Computed values

1. NiCuH6 [R-3]: GGA-PBEsol N(E) within ~0.2 eV of EF 0.138 states/eV per atom
2. Pd₄AuAgSn₄ [Pm]: BEEF-vdW N(E) within ~0.2 eV of EF 0.351 states/eV per atom
3. CmPt₂ [Fd3̄m], uniaxial strain ∥ [111]: -0.5%: r²SCAN N(E) within ~0.2 eV of EF 0.389 states/eV per atom, spin polarization near EF 21.48 %, largest local spin magnetic moment μ_spin 6.586 Bohr magnetons
4. MgZnIn2 [R-3m], on the lattice of AgZnIn2: AM05 (remark: doubtful: the k-mesh, or the interpolation on it, may be too coarse) N(E) within ~0.2 eV of EF 0.303 states/eV per atom
5. MoFeIr₂ [P4/mmm], uniaxial strain ∥ [001]: -2.4%: mTASK N(E) within ~0.2 eV of EF 0.587 states/eV per atom, Fermi velocity averaged over the Fermi surface 4.571 10⁵ m/s
6. B2 MnPd, ε_biax = +1.2% in the (001) plane: HSE (remark: not the ground state) N(E) within ~0.2 eV of EF 0.311 states/eV per atom, spin polarization near EF -16.77 %, largest local spin magnetic moment μ_spin 4.467 Bohr magnetons, avg. in-plane stress (+ = tension) -1.397 GPa [observed: unstrained MnPd (P4/mmm): ordered moment 4.4 μB (for Mn, neutron diffraction)]
7. Fe₂Co₃Pd₄ [C2/m]: HISS N(E) within ~0.2 eV of EF 0.292 states/eV per atom, spin polarization near EF -42.40 %, largest local spin magnetic moment μ_spin 3.451 Bohr magnetons
8. PtFe₄Ni₃ [C2], uniaxial strain ∥ [100]: +4.5%: HSE N(E) within ~0.2 eV of EF 0.303 states/eV per atom, spin polarization near EF -31.66 %, largest local spin magnetic moment μ_spin 3.311 Bohr magnetons
9. Hf₄Pt₃Au [Pm]: GGA-PBEsol N(E) within ~0.2 eV of EF 0.496 states/eV per atom
10. rock-salt InAs [Fm-3m]: HSE N(E) within ~0.2 eV of EF 0.455 states/eV per atom, Fermi velocity averaged over the Fermi surface 9.410 10⁵ m/s
11. ordered Mg₁.₅Zn₀.₅Au [Cmmm]: TM (remark: doubtful: the k-mesh, or the interpolation on it, may be too coarse) N(E) within ~0.2 eV of EF 0.267 states/eV per atom
12. Ti₂Te₃ [R3̄]: MS-B86bl N(E) within ~0.2 eV of EF 0.603 states/eV per atom
13. FePt₃ [R3̄m]: optB88-vdW N(E) within ~0.2 eV of EF 1.037 states/eV per atom, Fermi velocity averaged over the Fermi surface 4.211 10⁵ m/s, spin polarization near EF -1.25 %, largest local spin magnetic moment μ_spin 2.889 Bohr magnetons [observed: FePt3 (phase not stated): ordered moment 3.3 μB (for Fe)]
14. Zr₅Te₄ [I4/m], ε_biax = -3% in the (001) plane: GGA-PBEsol N(E) within ~0.2 eV of EF 0.559 states/eV per atom, strain energy 20.53 meV per atom, avg. in-plane stress (+ = tension) -4.520 GPa
15. Sc6AlSn [P4/mmm]: r²SCAN+SOC N(E) within ~0.2 eV of EF 1.697 states/eV per atom
16. Cu₃Ga₂Sb [P4/mmm]: OFR2 N(E) within ~0.2 eV of EF 0.401 states/eV per atom
17. HfTiCo₂Ge₄ [P4mm]: r²SCAN N(E) within ~0.2 eV of EF 0.485 states/eV per atom, Voigt–Reuss–Hill shear modulus 84.85 GPa, Young's modulus (Voigt–Reuss–Hill average) 211.7 GPa, C11 241.6 GPa, C12 101.9 GPa, C13 95.77 GPa
18. LaYNi₂Ge₄ [Amm2], ε_biax = +0.75% in the (001) plane: BLYP N(E) within ~0.2 eV of EF 0.456 states/eV per atom
19. Cu: GGA-PBEsol N(E) within ~0.2 eV of EF 0.298 states/eV per atom, Fermi velocity averaged over the Fermi surface 10.94 10⁵ m/s, Voigt–Reuss–Hill shear modulus 58.56 GPa, Young's modulus (Voigt–Reuss–Hill average) 157.2 GPa, C11 205.7 GPa, C12 146.1 GPa [observed: shear modulus 44.1 GPa (fcc, polycrystal, annealed bar), Young's modulus 130 GPa (fcc), C11 168.3 GPa (fcc), C12 121.4 GPa (single crystal, 300 K)]
20. Zr5Ni4Al [P4/m], +1.6% uniaxial strain along [110]: optPBE-vdW N(E) within ~0.2 eV of EF 0.709 states/eV per atom
21. TiNi₄In₃ [I4/mmm]: GGA-PBEsol N(E) within ~0.2 eV of EF 0.436 states/eV per atom
22. MoTi₄N₅ [I4/mmm], lattice fixed to that of HfTi₄N₅: TM N(E) within ~0.2 eV of EF 0.461 states/eV per atom
23. β-USi2 [P6/mmm], +3% biaxial strain in the (10-10) plane, other dimensions held: PBEsol+SOC N(E) within ~0.2 eV of EF 1.885 states/eV per atom, largest local spin magnetic moment μ_spin 1.085 Bohr magnetons, largest orbital moment magnitude on any atom 1.596 Bohr magnetons
24. Y₂Ni₃InGe₄ [P4̄m2]: GGA-PBEsol (remark: doubtful) N(E) within ~0.2 eV of EF 0.332 states/eV per atom